Calculated properties

Compound & Space group & System & Functional & Calculated E$_{gap}$ [eV] & measured \\
\hline
ZrYBa$_2$O$_6$ & C2/m & - & DFT-LDA & 0.00 & - \\
HgK$_2$Rb$_2$P$_2$ & R$\bar{3}$m & - & M06-2X & 2.86 & - \\
Pd$_2$CaSrO$_6$ & Amm2 & -1.6% uniaxial strain along [010] & HSE & 2.19 & - \\
Al$_2$Ga$_3$InAs$_2$Sb$_4$ & P1 & +1% uniaxial strain along [010] & GGA-PBEsol & 0.21 & - \\
CuRhHf$_4$ & Cmmm & - & r2SCAN-L & 0.00 & - \\
stannite Cu2CdGeSe4 & I-42m & -2% biaxial strain in the (001) plane & GGA-PBEsol & 0.00 & unstrained Cu2CdGeSe4 (α, stannite type, I-42m): band gap = 1.29 eV \\
Sr2PdLiAs2 & P-6m2 & +1% uniaxial strain along [010] & HSE & 0.00 & - \\
UAsSb & P4/nmm & - & HSE & 0.00 & - \\
Ag3P11 & Cm & +2% biaxial strain in the (100) plane & GGA-PBEsol & 0.73 & - \\
Hg$_2$Cs$_2$S$_3$ & C2/m & - & B1WC & 1.52 & - \\
Pb4Ge7C5 & Pm & at 5 GPa & vdW-DF-C09 & 0.00 & - \\
Al$_2$P$_4$N$_3$As$_3$ & Amm2 & on the lattice of Al2B4N3As3 & rVV10 & 0.00 & - \\
SnHf$_2$Se$_6$ & R$\bar{3}$ & - & rev-vdW-DF2 & 0.00 & - \\
InAgAuCo & I$\bar{4}$m2 & at 1.5 GPa & AM05 & 0.00 & - \\
InBN$_2$ & P3m1 & - & GW (G₀W₀@r2SCAN) & 1.76 & - \\
Sc$_3$YO$_6$ & R$\bar{3}$ & - & rSCAN & 4.68 & - \\
C$_3$H$_6$N$_6$O$_5$ & P2$_1$/c & - & r²SCAN & 2.28 & - \\
Al$_2$Co$_4$MoTa & P4/mmm & -1.5% biaxial strain in the (001) plane & MGGAC & 0.00 & - \\
BaZnO2 & P3121 & -0.8% biaxial strain in the (10-10) plane & optB88-vdW & 2.54 & - \\
β-MnO2 & P42/mnm & -0.75% biaxial strain in the (001) plane & HSE & 1.89 & unstrained MnO2 (P42/mnm): band gap = 0.26 eV (powder) \\
Sc$_2$AsSb & P4/mmm & - & r²SCAN & 0.00 & - \\
Be$_2$Mg$_3$Se$_4$Te & R3m & - & HISS & 2.42 & - \\
Ta$_2$CdO$_6$ & P4$_2$/mnm & on the lattice of ZnTa2O6 & HSE & 4.54 & - \\
MnP-type MoAs & - & +4.5% shear strain between [001] and [010] & HSE & 0.00 & - \\
Cd$_3$MgS$_4$ & R$\bar{3}$m & - & HSE & 1.68 & - \\
C29H23OP & Cc & at 2 GPa & HSE06+D3(BJ) & 4.38 & - \\
Cr$_3$Ti$_2$ & I4/mmm & - & GGA-PBEsol & 0.00 & - \\
MnAg$_2$SeO$_6$ & R3 & spins 120° spiral & HSE & 1.81 & - \\
C6H5ClN2O2 & Pc & at 1.5 GPa & HSE06+D3(BJ) & 2.02 & - \\
Hf2Co2Cu & P4/mbm & on the lattice of Hf2Co2Au & HSE & 0.00 & - \\
ZrMo$_2$Se$_5$Te & P3m1 & - & DFT-LDA & 0.00 & - \\
Hf2NbMo3 & R-3m & +2% biaxial strain in the (0001) plane & GW (G₀W₀@PBEsol) & 0.00 & - \\